We ran PBE+D3(BJ) on W3MoS7Te (Cm) (remark: doubtful) and found that its mean electron effective mass is 0.56 m_e.
We ran PBE+D3(BJ) on vanadium(III) oxychloride (Pmmn, #59) and found that its formation energy is -1.82 eV/atom. In experiments on VOCl (Pmmn), the formation enthalpy is -138.4 kcal/mol (298 K).
We ran DFT-LDA on a sheet of PbBr2 (P63mc) (2 layers) and found that its cleavage energy is 0.13 J/m2.
When the (010) surface of lithium indium diselenide (Pna2_1, #33) (4.2-Å-thick slab) is calculated with rev-vdW-DF2, the electron affinity is 4.11 eV.
When the (100) surface of LiIr3 (Imm2, #44) (8.0-Å-thick slab) is calculated with DFT-LDA (remark: doubtful: it includes the strain energy of another functional's geometry), the surface energy is 3.04 J/m2.
We ran DFT (PBE) on a neutral Ti vacancy (site 2 of 2) in HfZrTi2O8 (I-4m2, #119) (36-site supercell) and found that its net spin moment of the cell is 4 μB and its largest spin moment on one atom is 0.444 μB.
When a neutral H interstitial defect in K2NaCl3 (P-3m1, #164) (24-site supercell) is calculated with DFT (PBE), the net spin moment of the cell is 1 μB.
When the (11-20) surface of PdNiIn3 (P3m1, #156) (6.7-Å-thick slab) is calculated with DFT (PBEsol), the mean distance to the nearest neighbour is 2.649 Å, the distance between the film's outermost nuclei is 4.684 Å and the shortest distance between two atoms is 2.539 Å.
We ran PET-MAD-S 1.6 (machine-learned potential) on the (001) surface of KSbSe2 (P2/c, #13) (18.8-Å-thick slab) and found that its surface energy is 0.15 J/m2.
We ran PBE+D3(BJ) on a sheet of WTe2 (Pmn21) (2 layers) and found that its cleavage energy is 0.59 J/m2.
We ran DFT (r2SCAN) on fcc calcium (Fm-3m, #225) and found that its calculated band gap is 0.00 eV. Experimentally, Ca (Fm-3m) has a band gap of 0 eV (a metal, no gap).
When the (110) surface of V2MnFe (P4/mmm, #123) (4.0-Å-thick slab) is calculated with DFT-LDA (remark: doubtful: it includes the strain energy of another functional's geometry), the surface energy is 3.22 J/m2.
When a neutral Zr vacancy in ZrOs2 (P63/mmc) (36-atom cell, Os-rich) is calculated with SevenNet-0 (machine-learned potential), the formation energy is 2.59 eV.
We ran DFT (PBEsol) on lithium hydride (Fm-3m, #225) and found that its lattice constant a is 4.001 Å and its density is 0.824 g/cm³. When it is measured, a = 4.075 Å (rock-salt) and the density is 0.77 g/cm³ (rock-salt).
When BaMnCoAs2 (I-4m2) is calculated with SevenNet-l3i5 (machine-learned potential), the formation energy is -0.62 eV/atom.
When rhombohedral BiFeO3 (R3c) is calculated with PW91, the calculated widest gap near the Fermi level is 1.227 eV and the calculated gap between filled and empty levels is 1.227 eV.
When C substituting for P (site 3 of 6) in Ga5BP6 (P3m1) (1 in 18) is calculated with DFT-LDA (remark: doubtful: it includes the strain energy of another functional's geometry), the substitution energy is 2.16 eV.
We ran rev-vdW-DF2 on WMoSe4 (C2/m) and found that its calculated smallest direct gap is 1.316 eV. Experiment gives WMoSe4 (alloy, P63/mmc) a smallest direct gap of 1.56 eV (optical absorption at room temperature).
We ran DFT-LDA on a sheet of NbSSe (P-3m1) (1 layer) and found that its density of states within about 0.2 eV of the Fermi level is 0.923 states/eV per atom.
When the (11-20) surface of Cd5S3SeTe (R3m, #160) (6.4-Å-thick slab) is calculated with DFT (PBE), the ionization energy is 5.60 eV.
We ran DFT-LDA on the (11-20) surface of MgZnO2 (R3m, #160) (8.2-Å-thick slab) and found that its electron affinity is 4.08 eV.
When the (11-20) surface of InGaAlAs3 (P3m1, #156) (6.2-Å-thick slab) is calculated with DFT (PBE), the electron affinity is 4.58 eV.
When the (100) surface of α-cristobalite-like CO2 (P41212) (9.9 Å film) is calculated with PBE0@PBE, the electron affinity is 2.53 eV.
We ran HSE06@PBE on SnPtS2Se2 (Pm, #6) and found that its calculated smallest direct gap is 1.036 eV.